Formula; Space group; Functional; Volume per atom [Å^3/atom]; expt.
ErLuV₂O₈; I4̄; PET-OMat-S (machine-learned potential); 11.7; -
InTaO4; Pnc2; PET-MAD-S 1.6 (machine-learned potential); 12.1; InTaO4 (P2/c): volume = 11.98 Å³/atom (diffraction)